DFT results

1. HfZrN2 (P-6m2, No. 187): GGA-PBEsol wavenumber of the lowest-lying optical phonon at the Brillouin zone centre (negative if imaginary) 157.7 1/cm
2. In2GaAlAs4 (R3m, No. 160), under uniaxial strain of -1.5% in the [0001] direction: DFT-LDA elastic strain energy 1.981 meV/atom, uniaxial stress (+ tensile, − compressive) -1.663 GPa
3. InCrO3 (Pna2_1, No. 33), ferromagnetic (001) sheets with alternating magnetization: PBE+U largest local magnetic moment (spin contribution) 2.984 Bohr magnetons; vs observed: InCrO3 (Pnma): ordered moment = 2.5 μB (for Cr, at 1.5 K, by neutron diffraction, on a polycrystal)
4. Ga6Al2P7As (P3m1, No. 156): DFT-LDA (remark: doubtful: it includes the strain energy of another functional's geometry) heat of formation -0.42 eV/atom
5. yttrium orthoaluminate (Imma, No. 74), under uniaxial strain of +1.5% in the [001] direction, other dimensions fixed: GGA-PBEsol (remark: without LO-TO splitting) highest phonon wavenumber at q = 0 (without LO–TO splitting) 741 1/cm
6. MnB4 (Immm), spins alternating (001) planes: DFT-LDA largest local magnetic moment (spin contribution) 0.527 Bohr magnetons, energy difference ΔE with respect to the ferromagnetically initialised state -1.87 meV per Mn atom
7. C2Ge5Si5 (P3m1, No. 156): r²SCAN density of states N(E) averaged over approximately E_F ± 0.4 eV 0.086 states/eV per atom
8. Si3C (R3m, No. 160), under uniaxial strain of -3% in the [0001] direction, other dimensions fixed: GFN1-xTB (tight binding) (remark: doubtful: it relaxed to a cell whose proportions differ from the given one's by over 8%) wavenumber of the lowest-lying optical phonon at the Brillouin zone centre (negative if imaginary) 118.9 1/cm
9. Si3Sb4 (I-43d): GGA-PBEsol (remark: doubtful: it includes the strain energy of another functional's geometry) heat of formation 0.33 eV/atom
10. TiNbO4 (P-421m): r²SCAN largest local magnetic moment (spin contribution) 0.403 Bohr magnetons
11. Zr2HfO6 (I4/mmm, No. 139), under an applied pressure of 6 GPa: HSE06@PBE calculated VBM–CBM gap 5.47 eV
12. Ru2PtNi (P3m1, No. 156), under biaxial strain of -1.5% in the (0001) plane: optB88-vdW (remark: doubtful: the average over energy may be far from the value at the Fermi level itself, and can even change the other way) density of states N(E) averaged over approximately E_F ± 0.2 eV 1.362 states/eV per atom
13. Pb2SnTiO6 (Amm2, No. 38), under biaxial strain of +1% in the (001) plane: GGA-PBEsol d_max from Ti to its first coordination shell 2.182 Å, strain perpendicular to the (001) plane -1.367 %
14. MnNi2SeO6 (R3, No. 146): r²SCAN net magnetization 0.50 Bohr magnetons per atom
15. Na8Al3InPb4 (P-6m2, No. 187): GGA-PBE density 4.237 g/cc, mean NN distance 3.180 Å, cell length a 5.186 Å, c 20.34 Å, average distance from the Al site to the atoms in its nearest-neighbour shell 3.253 Å
16. WC (P63mc), -2% biaxial strain in the (0001) plane: r²SCAN strain perpendicular to the (0001) plane 2.071 %